{"compound": "ScHf2N", "space_group": "C2221, no. 20", "method": "r²SCAN", "bulk elastic modulus [GPa]": 131}
{"compound": "Ni9Be3Si4", "space_group": "P4/mmm, no. 123", "method": "r²SCAN", "bulk elastic modulus [GPa]": 221}
{"compound": "Ba4Th3O10", "space_group": "Pbca", "method": "r²SCAN", "bulk elastic modulus [GPa]": 106}
{"compound": "K2CaZrTe4", "space_group": "P2/m", "method": "r2SCAN+rVV10", "bulk elastic modulus [GPa]": 31}
{"compound": "zircon-type YPO4", "experiment": "bulk modulus = 149 GPa (zircon, 300 K, synchrotron powder XRD)", "method": "r²SCAN", "bulk elastic modulus [GPa]": 150}
{"compound": "X1-Tm2SiO5", "method": "r²SCAN", "bulk elastic modulus [GPa]": 116}
{"compound": "ScCuSi", "space_group": "Pnma, no. 62", "method": "r²SCAN", "bulk elastic modulus [GPa]": 121}
{"compound": "Ni5Zn8", "space_group": "I-43m", "method": "r²SCAN", "bulk elastic modulus [GPa]": 148}
{"compound": "Zn4In3Ga3As6Te4", "space_group": "Pc, no. 7", "method": "r2SCAN+rVV10", "bulk elastic modulus [GPa]": 60}
{"compound": "Sr5Rh16O32", "space_group": "Cm, no. 8", "method": "r²SCAN", "bulk elastic modulus [GPa]": 72}
{"compound": "CsPd3Se3", "space_group": "Fmmm", "method": "r²SCAN", "bulk elastic modulus [GPa]": 23}
{"compound": "YScPd2", "space_group": "Fm-3m, no. 225", "method": "DFT-LDA", "bulk elastic modulus [GPa]": 119}
{"compound": "Li2CdSnS4", "space_group": "Pmn21, no. 31", "method": "r²SCAN", "bulk elastic modulus [GPa]": 39}
{"compound": "Ca3Zr4O4", "space_group": "P-3m1, no. 164", "method": "r²SCAN", "bulk elastic modulus [GPa]": 119}
{"compound": "PbBiAlTiO6", "space_group": "P42/m, no. 84", "method": "GGA-PBEsol", "bulk elastic modulus [GPa]": 70}
{"compound": "antiperovskite Mg3BiN", "method": "r²SCAN", "bulk elastic modulus [GPa]": 81}
{"compound": "SrLaBiTe", "space_group": "F-43m", "method": "r2SCAN+rVV10", "bulk elastic modulus [GPa]": 42}
{"compound": "Na2Si2O5", "space_group": "I4/m, no. 87", "method": "r²SCAN", "bulk elastic modulus [GPa]": 48}
{"compound": "MgTi2N3", "space_group": "C2/m, no. 12", "method": "r²SCAN", "bulk elastic modulus [GPa]": 247}
{"compound": "Mo5Al13", "space_group": "C2/m, no. 12", "method": "r²SCAN", "bulk elastic modulus [GPa]": 154}
{"compound": "Cu2O", "space_group": "Pn-3m", "experiment": "bulk modulus = 110 GPa (cuprite, low-temperature limit)", "method": "r²SCAN", "bulk elastic modulus [GPa]": 127}
{"compound": "CeHf7O16", "space_group": "P-1, no. 2", "method": "r²SCAN", "bulk elastic modulus [GPa]": 207}
{"compound": "Cm2MoO6", "space_group": "C2/c, no. 15", "method": "r2SCAN+U", "bulk elastic modulus [GPa]": 110}
{"compound": "Hf21TlGeC14Sb13", "space_group": "R3", "method": "r²SCAN", "bulk elastic modulus [GPa]": 46}
{"compound": "YVRu2", "space_group": "Fm-3m", "method": "r²SCAN", "bulk elastic modulus [GPa]": 172}
{"compound": "Pd8AsS7", "space_group": "P1, no. 1", "method": "r²SCAN", "bulk elastic modulus [GPa]": 118}
{"compound": "Ca4MgTe5", "space_group": "R-3m, no. 166", "method": "r2SCAN+rVV10", "bulk elastic modulus [GPa]": 43}
{"compound": "Na5TlCo2Hf2V6O24", "space_group": "C2, no. 5", "method": "r²SCAN", "bulk elastic modulus [GPa]": 75}
{"compound": "ordered Pd2In0.5Al0.5", "space_group": "P21/m, no. 11", "method": "r2SCAN+rVV10", "bulk elastic modulus [GPa]": 165}
{"compound": "Bi3Mn2SbSeS7", "space_group": "Cm, no. 8", "method": "r2SCAN+rVV10", "bulk elastic modulus [GPa]": 36}
{"compound": "Zn2InO2(BO3)", "space_group": "Pbam", "method": "r²SCAN", "bulk elastic modulus [GPa]": 159}
{"compound": "La6TaN8", "space_group": "Fm-3m, no. 225", "method": "r²SCAN", "bulk elastic modulus [GPa]": 127}